DFT results

ZrTaSi4 [F222], +1% [001] uniaxial strain | PET-MAD-S 1.6 (machine-learned potential) | E_strain 1.268 meV/atom | longitudinal stress in uniaxial tension (+) or compression (−) 2.717 GPa
B2 MnZn | AM05 | magnetic moment 0.00 μB/atom
hcp Nb [P63/mmc] | DFT-r2SCAN (remark: doubtful: it includes the strain energy of another functional's geometry) | structural energy difference ΔE relative to the bcc phase 309.9 meV/atom
Sc2InGaO6 [P-6m2], at a pressure of 3 GPa | DFT-PBEsol | mean atomic volume 11.7 Å^3/atom
NiSnO3 [R3c] | rigid-ion Morse (force field) (remark: without LO-TO splitting) | top zone-centre optical mode 797 cm⁻¹
Y2VAs2O2 [P-6m2], at 2.5 GPa | DFT-HSE06 | maximum local spin moment 1.902 Bohr magnetons
ordered Ga0.5Al0.5N [P-6m2] | GW (G0W0 from PBE) | calculated band-gap energy 2.96 eV
HgIn2As2Br2 [C2], [001]–[010] shear strain: +2.25% | DFT-PBE (remark: doubtful) | hole effective mass mh* harmonically averaged over directions 1.140 m_0
ZrSiC2 [P3m1], P3m1 atomic arrangement with 12% mixed pairs | DFT-PBE | configurational energy (P63mc ordering taken as zero) -94.04 meV/atom
PtGeSb2Te5 [P3m1] | rev-vdW-DF2 | lattice parameter a 4.161 angstrom | cell parameter along the c axis 16.91 angstrom | crystallographic density Dx 7.528 g/cm3 | average nearest-neighbor distance 2.908 angstrom | shortest bond length from Pt to its first coordination sphere 2.771 angstrom | longest Pt bond length in the first coordination shell 2.775 angstrom
Ga2PSb [P-4m2], +1% biaxial strain in the (001) plane | DFT-PBEsol | lattice parameter a 4.119 angstrom | cell parameter along the c axis 5.742 angstrom | crystallographic density Dx 4.980 g/cm3 | average nearest-neighbor distance 2.470 angstrom | shortest bond length from Ga to its first coordination sphere 2.427 angstrom | longest Ga bond length in the first coordination shell 2.600 angstrom
CsPbBr2I [P4/mmm] | PBE+D3 (remark: without LO-TO splitting) | top zone-centre optical mode 83 cm⁻¹
bcc Fe [Im-3m] | AM05 | mean atomic volume 10.8 Å^3/atom; vs experiment: volume 11.78 Å³/atom (diffraction)
ordered Ga0.5Al1.5O3 [Cm] | DFT-PBEsol | calculated band-gap energy 3.81 eV; vs experiment: Ga0.5Al1.5O3 (alloy, R-3c): band gap 7.88 eV (film, XPS energy-loss onset)
willemite-II Si3N4 [I-43d] | DFT-PBE | static dielectric constant ε0 9.4; vs experiment: Si3N4 (phase not stated): static permittivity 7.5 (300 K)
VO2(B) [C2/m], +1.6% biaxial strain in the (001) plane | DFT-r2SCAN | magnetic moment 0.33 μB/atom
NiPdMn2Co4O8 [C2/m] | DFT-PBE | mean atomic volume 10.3 Å^3/atom
WSSe, sheet, biaxial in-plane strain ε = -0.8% | DFT-PBEsol (remark: without LO-TO splitting) | top zone-centre optical mode 422 cm⁻¹
SnMgGe2N4 [Cm], +2.4% biaxial strain in the (001) plane, other dimensions held | DFT-PBEsol | average nearest-neighbor distance 1.925 angstrom | shortest bond length from N to its first coordination sphere 1.823 angstrom | longest N bond length in the first coordination shell 2.072 angstrom
NbNiSi [F-43m] | PET-OMAD-S (machine-learned potential) | mean atomic volume 14.7 Å^3/atom
B2 TaRu [Pm-3m] | PW91 | electronic density of states near the Fermi level (within about 0.2 eV) 1.559 states/eV per atom | average Fermi velocity 3.022 10⁵ m/s
TiNiSi [F-43m], +0.8% uniaxial strain along [111] | mBJ | calculated band-gap energy 0.67 eV
Bi3SbS6 [R3m] | PET-MAD-S 1.6+D3(BJ) (machine-learned potential) | mean atomic volume 25.4 Å^3/atom
BAl2As3 [P3m1] | PET-MAD-S 1.6 (machine-learned potential) | Voigt–Reuss–Hill shear modulus 51.95 GPa | VRH-averaged elastic modulus E 128.5 GPa | elastic stiffness constant C11 146.4 GPa | elastic stiffness constant C12 44.38 GPa | elastic stiffness constant C13 40.28 GPa | elastic stiffness constant C33 195.7 GPa
PbAs2O6 [P-31m] | vdW-DF | bulk elastic modulus 97 GPa
Cu3PTe4 [I-42m] | MACE-MPA-0 (machine-learned potential) | bulk elastic modulus 48 GPa
AgCuPtSn [F-43m] | DFT-PBE | crystallographic density Dx 11.98 g/cm3 | average nearest-neighbor distance 2.795 angstrom | lattice parameter a 6.455 angstrom | mean distance between the platinum site and the 8 closest atoms 2.795 angstrom
CoAg [P3m1], magnetic ordering: ferromagnetic | DFT (LDA) | electronic density of states near the Fermi level (within about 0.2 eV) 0.617 states/eV per atom | average Fermi velocity 4.506 10⁵ m/s | spin polarization P close to the Fermi level -48.30 % | maximum local spin moment 1.667 Bohr magnetons
PbSrSn2O6 [P4mm] | DFT-PBE | crystallographic density Dx 7.408 g/cm3 | average nearest-neighbor distance 2.184 angstrom | lattice parameter a 4.120 angstrom | mean distance between the tin site and the 5 closest atoms 2.060 angstrom
HfMoN2 [P-6m2], at a pressure of 3 GPa | LAK | calculated band-gap energy 0.00 eV
Pd8GeSi3 [Pm] | PET-OMat-S (machine-learned potential) (remark: without LO-TO splitting) | top zone-centre optical mode 390 cm⁻¹
Sr2ZrTiO6 [P4/mbm] | DFT-r2SCAN (remark: doubtful: it includes the strain energy of another functional's geometry) | configurational energy (I4/m ordering taken as zero) 2.800 meV/atom